Calculated properties

| Compound | Symmetry | System | Functional | Remark | Result | experimental value |
|---|---|---|---|---|---|---|
| RbMg4P2As | P4/mmm | +2.4% uniaxial strain along [100] | mBJ | - | calculated smallest direct gap 2.177 eV | - |
| ScIr3Al2 | P4/mmm | - | HSE06 | - | density of states within about 0.2 eV of the Fermi level 0.158 states/eV per atom | - |
| wurtzite gallium phosphide | P63mc | +1.5% biaxial strain in the (10-10) plane | r²SCAN | - | volume 20.7 Å³ per atom | unstrained GaP (F-43m): volume 20.24 Å³/atom (diffraction) |
| Sb2OSSe | C2/m | - | SevenNet-0+D3(BJ) (machine-learned potential) | - | volume 22.1 Å³ per atom | - |
| Co2NbSi2 | I4/mmm | on the lattice of Co2HfSi2 | r²SCAN | without LO-TO splitting | highest zone-center phonon frequency 544 cm⁻¹ | - |
| Li2SrGeS4 | I-42m | - | LDA | - | calculated smallest direct gap 1.867 eV | band gap 3.75 eV (powder, optical absorption edge) |
| Hf3NbCN3 | P4/mmm | - | MACE-MPA-0 (machine-learned potential) | - | formation energy -1.51 eV per atom | - |
| L12 PtPd3 | - | -3% biaxial strain in the (001) plane, other dimensions held | LDA | - | calculated band gap 0.00 eV | - |
| InGa3As3Sb | Pm | on the lattice of InGa3P3Sb | PBEsol | - | calculated band gap 0.00 eV | - |
| CsRbK4Te2H2 | I4/mmm | - | PBEsol | - | transverse speed of sound in a polycrystal 1.838 km/s; elastic Debye temperature 190.0 K | - |
| CaMg5P4 | P-3m1 | - | LDA | - | formation energy -0.84 eV per atom | - |
| GePb2SiC3Sn | P1 | - | HSEsol | - | calculated band gap 0.48 eV | - |